Computed values

| Formula | Space group | Method | Remark | Result | experiment |
|---|---|---|---|---|---|
| CeMg | No. 123 | r²SCAN | - | highest magnetic moment on any atom 1.22 μ_B; modulus of the electron spin polarization P(E_F) 0.0 % | CeMg (CsCl type, Pm-3m): ordered moment 1.85 μB (for Ce, 4.2 K) |
| Cu₂Li₂O₃ | No. 71 | HSE06 | - | highest magnetic moment on any atom 0.70 μ_B; spontaneous magnetization 0.00 T; energy of the lowest non-ferromagnetic order relative to the ferromagnetic state -73 meV per magnetic atom | - |
| O₂V | No. 87 | r2SCAN+U | - | highest magnetic moment on any atom 0.74 μ_B; spontaneous magnetization 0.00 T; energy of the lowest non-ferromagnetic order relative to the ferromagnetic state -16 meV per magnetic atom | - |
| Fe3Ni20B6 | Fm-3m | r²SCAN | the magnetic order is undecided | highest magnetic moment on any atom 3.38 μ_B; spontaneous magnetization 0.61 T; modulus of the electron spin polarization P(E_F) 16 % | - |
| Cu₅Fe₃S₇ | No. 146 | r²SCAN | - | highest magnetic moment on any atom 3.34 μ_B; spontaneous magnetization 0.00 T; energy of the lowest non-ferromagnetic order relative to the ferromagnetic state -274 meV per magnetic atom | - |
| NiS₄ | No. 2 | r2SCAN+rVV10 | - | highest magnetic moment on any atom 1.19 μ_B; spontaneous magnetization 0.00 T; energy of the lowest non-ferromagnetic order relative to the ferromagnetic state -94.6 meV per magnetic atom | - |
| CaCu5-type LaNi5 | P6/mmm | r²SCAN | - | highest magnetic moment on any atom 0.49 μ_B; spontaneous magnetization 0.25 T; modulus of the electron spin polarization P(E_F) 56 %; energy of the lowest non-ferromagnetic order relative to the ferromagnetic state 27 meV per magnetic atom | - |
| KNaV2Cl6 | P312 | r2SCAN+U | the magnetic order is undecided | highest magnetic moment on any atom 2.55 μ_B; spontaneous magnetization 0.28 T; energy of the lowest non-ferromagnetic order relative to the ferromagnetic state -0.1 meV per magnetic atom | - |
| CrFe₃O₆ | No. 148 | r²SCAN | - | highest magnetic moment on any atom 3.77 μ_B; spontaneous magnetization 0.24 T; energy of the lowest non-ferromagnetic order relative to the ferromagnetic state -307 meV per magnetic atom | - |
| MnO | I4cm | r2SCAN+U | - | highest magnetic moment on any atom 3.95 μ_B; spontaneous magnetization 0.00 T; energy of the lowest non-ferromagnetic order relative to the ferromagnetic state -119 meV per magnetic atom | MnO (Fm-3m): ordered moment 5 μB (for Mn, neutron diffraction) |
| F₆Fe₂Li | No. 150 | r²SCAN | the magnetic order is undecided | highest magnetic moment on any atom 3.77 μ_B; spontaneous magnetization 0.70 T; modulus of the electron spin polarization P(E_F) 1 %; energy of the lowest non-ferromagnetic order relative to the ferromagnetic state -8 meV per magnetic atom | - |
| Ce3Au4Si4 | Immm | r²SCAN | the magnetic order is undecided | highest magnetic moment on any atom 0.97 μ_B; spontaneous magnetization 0.15 T; modulus of the electron spin polarization P(E_F) 28 %; energy of the lowest non-ferromagnetic order relative to the ferromagnetic state 1 meV per magnetic atom | - |
| Br₆MnNiRb₂ | No. 225 | r2SCAN+U+rVV10 | - | highest magnetic moment on any atom 4.47 μ_B; spontaneous magnetization 0.12 T; energy of the lowest non-ferromagnetic order relative to the ferromagnetic state -102 meV per magnetic atom | - |
| LiMn2PdN | P4/mmm | r²SCAN | - | highest magnetic moment on any atom 3.20 μ_B; spontaneous magnetization 0.00 T; modulus of the electron spin polarization P(E_F) 0.0 %; energy of the lowest non-ferromagnetic order relative to the ferromagnetic state -184 meV per magnetic atom | - |
| CrPZr | No. 62 | r²SCAN | - | highest magnetic moment on any atom 2.60 μ_B; spontaneous magnetization 0.00 T; modulus of the electron spin polarization P(E_F) 0.0 %; energy of the lowest non-ferromagnetic order relative to the ferromagnetic state -228 meV per magnetic atom | - |
| Mn2Rh3As | P-3m1 | r²SCAN | - | highest magnetic moment on any atom 4.01 μ_B; spontaneous magnetization 1.38 T; modulus of the electron spin polarization P(E_F) 95 %; energy of the lowest non-ferromagnetic order relative to the ferromagnetic state 45.9 meV per magnetic atom | - |
| CoO₂Sr | No. 152 | r2SCAN+U | - | highest magnetic moment on any atom 2.37 μ_B; spontaneous magnetization 0.00 T; energy of the lowest non-ferromagnetic order relative to the ferromagnetic state -72 meV per magnetic atom | - |
| FeO₆SnSr₂ | No. 123 | r²SCAN | the magnetic order is undecided | highest magnetic moment on any atom 3.16 μ_B; spontaneous magnetization 0.00 T; modulus of the electron spin polarization P(E_F) 0.0 %; energy of the lowest non-ferromagnetic order relative to the ferromagnetic state -2 meV per magnetic atom | - |
| Cl₃TlV | No. 194 | GGA-PBE | - | highest magnetic moment on any atom 2.24 μ_B; spontaneous magnetization 0.00 T; energy of the lowest non-ferromagnetic order relative to the ferromagnetic state -200 meV per magnetic atom | - |
| CuFeSe₂ | No. 111 | r²SCAN | - | highest magnetic moment on any atom 3.29 μ_B; spontaneous magnetization 0.00 T; energy of the lowest non-ferromagnetic order relative to the ferromagnetic state -373 meV per magnetic atom | - |
| FeO₄Sr₂ | No. 64 | r2SCAN+U | the magnetic order is undecided | highest magnetic moment on any atom 3.39 μ_B; spontaneous magnetization 0.50 T; energy of the lowest non-ferromagnetic order relative to the ferromagnetic state 0.8 meV per magnetic atom | FeO4Sr2 (I4/mmm): ordered moment 2.65 μB (for Fe, 1.8 K, neutron powder diffraction) |
| CoO₂ | No. 205 | r2SCAN+U | - | highest magnetic moment on any atom 2.58 μ_B; spontaneous magnetization 0.00 T | - |
| Li₂Mo₃Na₅O₁₀ | No. 12 | r²SCAN | the magnetic order is undecided | highest magnetic moment on any atom 0.50 μ_B; spontaneous magnetization 0.00 T | - |
| IrLi₃MnO₅ | No. 12 | r²SCAN | - | highest magnetic moment on any atom 2.58 μ_B; spontaneous magnetization 0.00 T; energy of the lowest non-ferromagnetic order relative to the ferromagnetic state -2 meV per magnetic atom | - |
| Cr3SeBr7 | P3m1 | r2SCAN+rVV10 | - | highest magnetic moment on any atom 2.89 μ_B; spontaneous magnetization 0.38 T; energy of the lowest non-ferromagnetic order relative to the ferromagnetic state 2 meV per magnetic atom | - |
| Cr₂Fe₂KO₇ | No. 149 | r2SCAN+U | - | highest magnetic moment on any atom 3.67 μ_B; spontaneous magnetization 0.00 T; energy of the lowest non-ferromagnetic order relative to the ferromagnetic state -155.5 meV per magnetic atom | - |
| Co₃NRh | No. 221 | r²SCAN | - | highest magnetic moment on any atom 1.79 μ_B; spontaneous magnetization 1.44 T; modulus of the electron spin polarization P(E_F) 85 % | - |
| BrClV | No. 109 | r2SCAN+U | - | highest magnetic moment on any atom 2.51 μ_B; spontaneous magnetization 0.00 T; energy of the lowest non-ferromagnetic order relative to the ferromagnetic state -15.2 meV per magnetic atom | - |
| EuGaSi | No. 194 | r²SCAN | - | highest magnetic moment on any atom 6.80 μ_B; spontaneous magnetization 0.00 T; modulus of the electron spin polarization P(E_F) 0.0 %; energy of the lowest non-ferromagnetic order relative to the ferromagnetic state -9 meV per magnetic atom | - |
| MnO₃Tc | No. 146 | r2SCAN+U | - | highest magnetic moment on any atom 4.19 μ_B; spontaneous magnetization 1.63 T | - |
| AgCrF₆Mn | No. 146 | GGA-PBE | - | highest magnetic moment on any atom 4.11 μ_B; spontaneous magnetization 0.73 T; energy of the lowest non-ferromagnetic order relative to the ferromagnetic state 12 meV per magnetic atom | - |
| Co₄Mn₂SiSn | No. 123 | GGA-PBE | - | highest magnetic moment on any atom 3.26 μ_B; spontaneous magnetization 1.19 T; modulus of the electron spin polarization P(E_F) 100 %; energy of the lowest non-ferromagnetic order relative to the ferromagnetic state 120 meV per magnetic atom | - |